First-principles data

Formula & Symmetry & System & Theory & Remark & Result & observed \\
\hline
Ba$_{2}$SrCu$_{3}$In$_{9}$ intermetallic & #42 & at the lattice parameters of Ba$_{2}$SrAu$_{3}$In$_{9}$ & r2SCAN+D3(BJ) & - & theoretical band gap 0.00 eV & - \\
SnReS$_{4}$ (tin rhenium sulfide) & #12 & - & rVV10 & - & lowest optical phonon at the zone centre (negative if imaginary) -75.33 cm⁻¹ & - \\
C$_{2}$N$_{2}$Te & #64 & P = 3 GPa & rVV10 & - & theoretical smallest direct gap 2.586 eV & - \\
BiNiO$_{3}$ (bismuth nickel oxide) & #167 & - & OFR2 & - & theoretical band gap 0.00 eV & BiNiO3 (triclinic distorted perovskite, P-1): band gap 1.1 eV (powder, soft X-ray emission and absorption) \\
NaNbWO$_{6}$ (sodium niobium tungsten oxide) & #113 & (001) plane strained biaxially by +1%, remaining dimensions unchanged & PET-MAD-S 1.6 (machine-learned potential) & - & energy relative to the unstrained cell 2.370 meV/atom; mean in-plane stress, positive in tension 2.988 GPa & - \\
CO$_{2}$ & #167 & P = 1 GPa & GW (G0W0@r2SCAN) & - & theoretical band gap 10.57 eV & - \\
CO$_{8}$Rb$_{3}$V & #8 & - & GGA-PBEsol & - & volume 16.4 Å³/atom & - \\
Ta4SnC2S & P-6m2 & - & PET-MAD-S 1.6 (machine-learned potential) & - & elastic constant C44 87.62 GPa; Poisson's ratio (Hill average) 0.311; longitudinal speed of sound in a polycrystal 4.618 km/s; transverse speed of sound in a polycrystal 2.420 km/s; elastic Debye temperature 328.9 K & - \\
F$_{4}$Xe & #87 & P = 4 GPa & PBEsol+D3(BJ) & without LO-TO splitting & highest zone-center phonon frequency 531 cm-1 & - \\
LiZn$_{2}$ScO$_{4}$ (lithium zinc scandium oxide) & #82 & - & HSE & - & density 4.219 g/cm³; mean distance to the nearest neighbour 1.987 Å & - \\
ordered ZnSe$_{0.2}$Te$_{0.8}$ & #119 & - & CAM-B3LYP & - & theoretical band gap 4.41 eV & - \\
Mo2N & I41/amd & +3.6% shear strain between [110] and [001] & r²SCAN & - & density of states within about 0.2 eV of the Fermi level 0.659 states/eV per atom; energy relative to the unstrained cell 2.725 meV/atom; shear stress 2.245 GPa & - \\